- cubic perovskite potassium metaniobate: rev-vdW-DF2 bulk modulus 184 GPa [measured: KNbO3 (orthorhombic, Amm2): bulk modulus 143 GPa (300 K, isothermal, Murnaghan fit to 12 GPa, high-pressure X-ray diffraction)]
- chalcopyrite-type zinc silicon diphosphide: MS2 bulk modulus 98 GPa [measured: bulk modulus 97.5 GPa (powder)]
- terbium tetraboride (P4/mbm): r2SCAN+D3 bulk modulus 190 GPa [measured: bulk modulus 176.1 GPa (powder, 295 K, diamond-cell XRD to 10 GPa)]
- chrysoberyl (beryllium aluminium oxide): revTPSS bulk modulus 222 GPa [measured: bulk modulus 240 GPa (chrysoberyl, single crystal, 298 K, adiabatic)]
- Ti2GeC MAX phase (P63/mmc): revTPSS bulk modulus 168 GPa [measured: bulk modulus 211 GPa (298 K, compression)]
- manganese(II) metasilicate (P21/c): PBE+D3, Reuss's bound, as under hydrostatic pressure (remark: D3 may have made this false) bulk modulus 70 GPa [measured: bulk modulus 102 GPa (clinopyroxene P21/c)]
- lutetium nickel borocarbide (I4/mmm): rev-vdW-DF2 bulk modulus 196 GPa
- antiferroelectric potassium cyanide: rev-vdW-DF2, Reuss's bound, as under hydrostatic pressure bulk modulus 17 GPa [measured: KCN (NaCl type, Fm-3m): bulk modulus 14.3 GPa]
- benitoite (TiBaSi3O9): HSEsol bulk modulus 125 GPa [measured: bulk modulus 117.9 GPa (benitoite, low-pressure hexagonal, single crystal, single-crystal X-ray diffraction compression)]
- crednerite (MnCuO2): HSE06+D3, Reuss's bound, as under hydrostatic pressure bulk modulus 118 GPa [measured: bulk modulus 116 GPa (monoclinic distorted delafossite, powder, synchrotron XRD in diamond anvil cell)]
- hübnerite (manganese tungsten oxide): rVV10 bulk modulus 130 GPa [measured: bulk modulus 131 GPa (single crystal, high-pressure single-crystal diffraction of Macavei and Schulz)]
- calcium magnesium disilicate diopside: DFT-PBE bulk modulus 98 GPa [measured: bulk modulus 108 GPa (diopside, Reuss average from single-crystal elastic constants)]
- hcp rhenium (P63/mmc): r2SCAN+D4 bulk modulus 398 GPa [measured: bulk modulus 363 GPa]
- cubic strontium titanium trioxide: rVV10 bulk modulus 173 GPa [measured: bulk modulus 174.1 GPa (adiabatic)]
- chalcopyrite silver gallium disulfide (I-42d): RPBE bulk modulus 51 GPa [measured: bulk modulus 67 GPa (chalcopyrite)]
- altaite (lead monotelluride): DFT (LDA) bulk modulus 49 GPa [measured: bulk modulus 41.1 GPa (303 K)]
- cobaltosic oxide (Fd-3m): DFT-HSE06 bulk modulus 233 GPa [measured: bulk modulus 190 GPa]
- half-Heusler hafnium nickel stannide: revPBE+D3 bulk modulus 138 GPa
- LB4 (I41cd): vdW-DF-cx bulk modulus 39 GPa
- L12 scandium trialuminide: PBEsol, Reuss's bound at 300 K, on the crystal relaxed again in that bulk modulus 87 GPa [measured: bulk modulus 91.5 GPa (L12 ordered cubic, 298 K)]
- hexagonal rhenium diboride (P63/mmc), geometry: r2SCAN: RPA bulk modulus 353 GPa [measured: bulk modulus 334 GPa]
- cubic dimagnesium silicide: r2SCANh bulk modulus 59 GPa [measured: bulk modulus 57 GPa]
- Ca5(PO4)3F (P63/m): BEEF-vdW bulk modulus 78 GPa [measured: bulk modulus 94 GPa (apatite, powder, natural mineral, isotropic compact, extrapolated from high pressure to full density, ultrasonic wave propagation)]
- rock-salt EuTe (Fm-3m): DFT-HSE06 bulk modulus 34 GPa [measured: bulk modulus 40 GPa (298 K)]
- scheelite-type BaMoO4 (I41/a): PET-MAD, Reuss's bound at 300 K, on a structure that the potential relaxed and DFT didn't bulk modulus 59 GPa [measured: bulk modulus 56 GPa (scheelite, high-pressure synchrotron powder X-ray diffraction)]
- neodymium hexaboride (Pm-3m): revPBE+D3 bulk modulus 182 GPa [measured: bulk modulus 205 GPa (single crystal, 200 K, ultrasonic)]
- rock-salt silver monobromide: RPBE bulk modulus 28 GPa [measured: bulk modulus 40.6 GPa (rock salt, single crystal, from stiffness constants)]
- α-nickel sulphide: optB86b-vdW bulk modulus 145 GPa [measured: bulk modulus 156 GPa (NiAs type, isothermal, powder XRD)]
- β-nickel monoaluminide: MS2 bulk modulus 177 GPa [measured: bulk modulus 158 GPa]
- rock-salt terbium(III) nitride: vdW-DF-cx bulk modulus 172 GPa [measured: bulk modulus 176 GPa (high-pressure X-ray powder diffraction to 43 GPa)]
- CeOs4P12 (Im-3): DFT-r2SCAN bulk modulus 188 GPa [measured: bulk modulus 150 GPa (filled skutterudite, LaFe4P12 type, x-ray diffraction)]
- fluorite europous fluoride: optB88-vdW bulk modulus 74 GPa [measured: bulk modulus 64.4 GPa (fluorite, 300 K, adiabatic, ultrasonic pulse)]